When C12H14CoF2N2O8 in C2/m, No. 12 is calculated with r2SCAN+rVV10 shifted to the HSE06 gap, the refractive index at 589 nm (along b) is 1.49, the refractive index at 589 nm (at 27° from a) is 1.78 and the refractive index at 589 nm (at 54° from c) is 1.81.

When NbMnRuZn in F-43m is calculated with r²SCAN, the mean Bader charge (Nb) is 0.90 e, the mean Bader charge (Mn) is 0.26 e, the mean Bader charge (Ru) is -1.10 e and the mean Bader charge (Zn) is -0.06 e.

We ran HSE on Cs2PuI2Cl2 in I4/mmm and found that its calculated band gap is 1.18 eV.

When In3Ir2Y2Zr in Amm2, No. 38 is calculated with r²SCAN, the resistivity times mean free path along worst axis is 28.3 ×10⁻¹⁶ Ω m².

When Ba2NPZn in P21/m, No. 11 is calculated with HSE, the calculated band gap is 1.44 eV.

When B2CrO6Sn in P-1, No. 2 is calculated with HSE, the sizes of the largest moments within atomic spheres (Cr) is 3.22 μB.

When AuGeTe in Pca21 is calculated with r²SCAN, the permittivity at 633 nm (ε1) is -0.83 and the permittivity at 633 nm (ε2) is 27.

We ran r2SCAN+U on GdTiO3 in Pnma and found that its electron density of states mass is 1.9 m_e, its effective density of conduction states at 300 K is 6.7e+19 per cm³, its distance to the next conduction band of its spin is 0.18 eV, its distance to the conduction bottom of the other spin is 0.56 eV, its hole mass is 8.4 m_e and its hole density of states mass is 9.6 m_e.

We ran r²SCAN on As2Hg3O8 in P21/c, No. 14 and found that its volume is 14.8 Å³ per atom. Experiment gives it a volume of 14.58 Å³/atom (298 K, diffraction).

When La5SnGe2 in I4/mcm is calculated with r²SCAN, the electrons per atom (filled shells, La 5d) is 2.1, the band centre from the Fermi level (filled shells, La 5d) is -1.59 eV, the electrons per atom (filled shells, La 4f) is 0.1, the band centre from the Fermi level (filled shells, La 4f) is -1.17 eV, the electrons per atom (filled shells, Sn 5s) is 1.4 and the band centre from the Fermi level (filled shells, Sn 5s) is -6.96 eV.

We ran r2SCAN+rVV10 on Cu2HfRb2Se4 in C2/m, No. 12 and found that its energy above hull is 0.0 meV/atom, its cohesive energy is 4.19 eV/atom, its density is 6.10 g/cm³ and its formation energy with spin-orbit coupling is -1.139 eV/atom.

When GePt5V in P4/mmm, No. 123 is calculated with r²SCAN, the site moments (V) is 1.48 μB.

When CrFeZr in C2/m, No. 12 is calculated with r²SCAN, the mean Bader charge (Zr) is 1.24 e, the mean Bader charge (Cr) is -0.32 e and the mean Bader charge (Fe) is -0.93 e.

When CCaCsFO3 in P-62m, No. 189 is calculated with r²SCAN, the quadrupole coupling size (Ca) is 1.19 MHz, the highest NQR line (Ca) is 0.252 MHz, the field gradient Vzz (F) is 1.84 ×10²¹ V/m² and the field gradient's asymmetry (F) is 0.15.

We ran r2SCAN+rVV10 shifted to the HSE06 gap on C20H15BrN2OS in P-1, No. 2 and found that its refractive index at 589 nm (at 40° from b) is 1.80, its refractive index at 589 nm (at 43° from a) is 1.91 and its refractive index at 589 nm (at 49° from a) is 2.05.

We ran r²SCAN on LaPRh3 in I4mm, No. 107 and found that its permittivity at 633 nm (ε1) is 1.4 and its permittivity at 633 nm (ε2) is 22.